Within DFT-r2SCAN, Cr₃Mo₃Si₂ [#148] is found to have a mean atomic volume of 13.0 Å3/atom. Within DFT-PBEsol, Sn₇C₇Si₂ [#156] is found to have a mean atomic volume of 16.9 Å3/atom. Y₂ScZn₆Al₆ [#69] (-2.4% uniaxial strain along [001]) was studied in DFT-PBEsol, where its mean atomic volume equals 17.3 Å3/atom. K₂CaHfSe₄ [#10] was studied in PET-MAD-S 1.6 (machine-learned potential), where its mean atomic volume equals 27.7 Å3/atom. Within DFT-HSE06, MgAgCd₂Te₄ [#40] is found to have a mean atomic volume of 34.0 Å3/atom. LuTaN₂ [#194] was studied in DFT-PBEsol, where its mean atomic volume equals 11.4 Å3/atom. Within LDA+U, CuNiO₂ [#12] (spins parallel) is found to have a mean atomic volume of 8.7 Å3/atom. LaGaAsBi [#20] (at 2 GPa) was studied in DFT-r2SCAN, where its mean atomic volume equals 25.9 Å3/atom. SnMo₃Se₂Te₆ [#156] was studied in BEEF-vdW, where its mean atomic volume equals 27.1 Å3/atom. ordered BiSbS₀.₅Te₂.₅ [#160] (-1% uniaxial strain along [11-20]) was studied in PET-OMat-S+D3(BJ) (machine-learned potential), where its mean atomic volume equals 31.3 Å3/atom. Within DFT-PBEsol, Co₄AgRu₅ [#123] (-2% uniaxial strain along [100]) is found to have a mean atomic volume of 12.3 Å3/atom. Within DFT-PBEsol, MgHg5SeTe5 [P3m1] (-2.25% uniaxial strain along [1-100]) is found to have a mean atomic volume of 33.0 Å3/atom. C₆H₅ClN₂O₂ [#7] (at 1.5 GPa) was studied in rVV10, where its mean atomic volume equals 9.7 Å3/atom. Experiment gives C6H5ClN2O2 (Pc) at ambient pressure a volume of 11.31 Å³/atom (293 K, diffraction). Within LDA+U, PbCa₂CuSi₂O₈ [#164] is found to have a mean atomic volume of 11.6 Å3/atom. Cd2SSe [P3m1] was studied in DFT-PBEsol, where its mean atomic volume equals 26.5 Å3/atom. Li2O [Pnma] (at 8 GPa) was studied in rigid-ion Morse (force field), where its mean atomic volume equals 7.3 Å3/atom. In the lab, Li2O (Fm-3m) at ambient pressure shows a volume of 8.18 Å³/atom (diffraction). Pt [R-3m] (-1% biaxial strain in the (0001) plane) was studied in MEAM (force field), where its mean atomic volume equals 14.9 Å3/atom. Experimentally, unstrained Pt (Fm-3m) has a volume of 15.08 Å³/atom (diffraction). Fe₄MnAl₂ [#166] (at 2 GPa) was studied in DFT-PBEsol, where its mean atomic volume equals 11.5 Å3/atom. Y₂Cu₄As₅ [#139] (+0.8% uniaxial strain along [110]) was studied in PET-MAD-S 1.6 (machine-learned potential), where its mean atomic volume equals 17.8 Å3/atom. NbF₅ [#85] (at 3 GPa) was studied in r2SCAN+D3(BJ), where its mean atomic volume equals 12.0 Å3/atom. Measurements on NbF5 (C2/m) at ambient pressure find a volume of 14.72 Å³/atom (diffraction). CaInVF₆ [#149] (+2% uniaxial strain along [0001]) was studied in DFT-PBEsol, where its mean atomic volume equals 17.5 Å3/atom. Within SevenNet-0 (machine-learned potential), ordered Sn₀.₃Ge₀.₄Si₀.₃ [#44] (+0.75% biaxial strain in the (001) plane) is found to have a mean atomic volume of 26.2 Å3/atom. Within rev-vdW-DF2, HfMoSn₂Se₈ [#12] (-0.75% biaxial strain in the (010) plane) is found to have a mean atomic volume of 24.5 Å3/atom. KS [#194] (started as NiAs type) was studied in DFT-PBEsol, where its mean atomic volume equals 26.7 Å3/atom.